Simulation summary

## Mg2SeTe [R3m]
PET-OMat-S (machine-learned potential) results
V/N: 31 Å³ per atom

## calcium hafnium oxide CaHfO3 [R-3]
r²SCAN+D3(BJ) results
ΔHf: -3.7 eV atom⁻¹
experiment: CaHfO3 (Pnma): formation enthalpy = -425.1 kcal/mol (298 K)

## Zn2Si2PSb3 [C2]
GGA-PBEsol results
remark: doubtful
mean electronic dielectric constant ε∞: 15.89
directionally averaged long-wavelength refractive index: 3.986

## Pt3Pd [Pm-3m]
HSE results
V/N: 15 Å³ per atom

## Mg3BN3 [P6_3/m]
GGA-PBEsol results
V/N: 10 Å³ per atom
experiment: Mg3BN3 (P63/mmc): volume = 12.46 Å³/atom (diffraction)

## Rb2TeO3 [P321], -0.75% equibiaxial strain in (0001)
PET-OMAD-S (machine-learned potential) results
V/N: 23 Å³ per atom
experiment: unstrained Rb2TeO3 (C2/m): volume = 22.73 Å³/atom (diffraction)

## cesium potassium telluride CsKTe [P4/nmm]
GGA-PBEsol results
bulk modulus B: 13 GPa

## CaHe2HfF6 [Fm-3m]
PET-MAD-S 1.6 (machine-learned potential) results
remark: without LO-TO splitting
highest Γ-point phonon frequency: 606 cm^-1

## Mo5WH6 [P-62m]
r²SCAN results
density of states within about 0.4 eV of the Fermi energy: 0.436 states/eV per atom
highest Γ-point phonon frequency of the simulation cell: 1091 cm^-1
ΔE_mix vs. P63/mmc WH and P63/mmc MoH: -0.900 meV atom⁻¹

## VCdCu2S2Se2 [Fmm2], at the lattice parameters of Cu2CdSnS2Se2
GGA-PBEsol results
calculated energy band gap: 0.0 eV

## Ag2ZnCd intermetallic [I-4m2]
r²SCAN results
V/N: 17 Å³ per atom

## ZnHg2SeTe2 [Imm2], -1.2% [100] uniaxial strain
Stillinger-Weber (force field) results
lowest q = 0 optical phonon frequency ν_opt (minus sign if imaginary): 46.83 cm^-1

## calcium magnesium vanadium iodide CaMgVI6 [P312], +1% equibiaxial strain in (0001)
vdW-DF-cx results
largest atomic spin magnetic moment: 2.802 μ_B

## titanium platinum nickel germanide Ti2PtNiGe2 [R3m], +2% axial strain along [0001] at fixed cross-section
AM05 results
calculated smallest valence-to-conduction band gap at the same k-point: 1.161 eV

## CaGeS2 [Pm], at the lattice parameters of CaGeSe2
evGW0@PBEsol results
calculated energy band gap: 1.4 eV

## Hf3Mo intermetallic [Immm]
HSE results
lowest q = 0 optical phonon frequency ν_opt (minus sign if imaginary): 63.85 cm^-1

## Zn2CaRbKSe4 [Cm]
AM05 results
electron band mass: 0.22 m0

## Sn2Pd2Se5S [Cm]
r²SCAN+rVV10 results
V/N: 26 Å³ per atom

## copper mercury gallium selenide CuHg2GaSe4 [I-42m]
N12 results
lowest q = 0 optical phonon frequency ν_opt (minus sign if imaginary): 35.70 cm^-1

## 1T-HfTe2 [P-3m1]
r²SCAN+D3(BJ) results
lowest q = 0 optical phonon frequency ν_opt (minus sign if imaginary): 94.16 cm^-1

## hafnium titanium silicide HfTiSi [P4/nmm]
HSE results
V/N: 17 Å³ per atom

## Ti2TaNbCu8 intermetallic [C2/m]
r²SCAN results
V/N: 13 Å³ per atom

## Rb2LuGaBr5Cl [P1]
GGA-PBEsol results
ΔHf: -1.7 eV atom⁻¹

## RuPt2Al4 intermetallic [R-3m], +1% [0001] uniaxial strain
v2-sregTM results
calculated energy band gap: 0.0 eV